- BaRhSb<sub>2</sub> (Cmcm): r2SCAN+rVV10 average volume per atom 27 Å³ per atom
- Ba2Mg2(PO4)2(SeO3) (P21/c): DFT-r2SCAN net magnetization 0.0 μB per atom
- Mn<sub>3</sub>Co<sub>4</sub>Ga (I4/mmm): DFT-r2SCAN elongation of the equilibrium morphology 1, flatness of the Wulff polyhedron 1.02, area-weighted mean surface energy from the Wulff construction 2.19 J m⁻², formation energy of a 5 nm nanoparticle 0.034 eV atom⁻¹, equilibrium crystal shape (ECS) sphericity Ψ 0.96
- FeTa<sub>2</sub>O<sub>6</sub> (P4<sub>2</sub>/mnm): DFT-r2SCAN average volume per atom 12 Å³ per atom; vs measured: volume = 11.58 Å³/atom (diffraction)
- Sr2ScGaO5 (Ima2): DFT-HSE06 theoretical E<sub>g</sub> (direct) 4.53 eV, theoretical band gap including spin-orbit coupling 4.53 eV, density 4.82 g/cm3, energy above the convex hull of competing phases -26 meV per atom
- La<sub>3</sub>Sc<sub>5</sub>O<sub>12</sub> (Ia-3d), (110) surface plane: DFT-r2SCAN surface energy 1.7 J m⁻²
- cubic Ca<sub>2</sub>Ge: DFT-r2SCAN hydrogenic donor ionization energy E<sub>D</sub> 26.2 meV, effective donor Bohr radius a<sub>D</sub> 17.2 angstrom, total (electronic + ionic) dielectric constant ε<sub>0</sub> for screening of a point charge 15.9
- Zr<sub>3</sub>ZnN (Cmcm), (010) surface plane: DFT (LDA) work function 4.1 eV
- TiNb5C5 (Cm): DFT-PBEsol area-weighted mean surface energy from the Wulff construction 2.21 J m⁻², dominant facet family's share of the equilibrium crystal shape (ECS) area 64.3 %, flatness of the Wulff polyhedron 1.01, elongation of the equilibrium morphology 1.03, equilibrium crystal shape (ECS) sphericity Ψ 0.82, formation energy of a 5 nm nanoparticle -0.513 eV atom⁻¹
- YTa<sub>3</sub>N<sub>6</sub> (Ia-3): DFT-r2SCAN formation energy from the elements -1.4 eV atom⁻¹
- Tb4TeSe3 (P63/mmc): r2SCAN+rVV10 average volume per atom 25 Å³ per atom
- A15 Ta<sub>3</sub>Sn, face: (2 1 1), rich: Sn: r2SCAN+rVV10 (211) surface energy γ for the lowest-energy termination at the tin-rich limit 0.97 J m⁻², work function of the most stable (211) termination in the Sn-rich limit 4.55 eV
- Fe<sub>4</sub>Co<sub>5</sub> (I4/mmm), (001) surface plane: DFT-r2SCAN surface energy 2.8 J m⁻²
- Ho<sub>2</sub>Ir<sub>2</sub>Si (C2/c): DFT-r2SCAN ΔE for the lowest-energy site swap of two unlike atoms 1.10 eV
- Hf<sub>3</sub>NiN (Cmcm): DFT-r2SCAN B<sub>0</sub> 184 GPa
- MgHg<sub>2</sub>S<sub>3</sub> (Imm2): PBE0 theoretical E<sub>g</sub> (direct) 2.13 eV, theoretical band gap including spin-orbit coupling 2.12 eV, density 5.83 g/cm3, energy above the convex hull of competing phases 11 meV per atom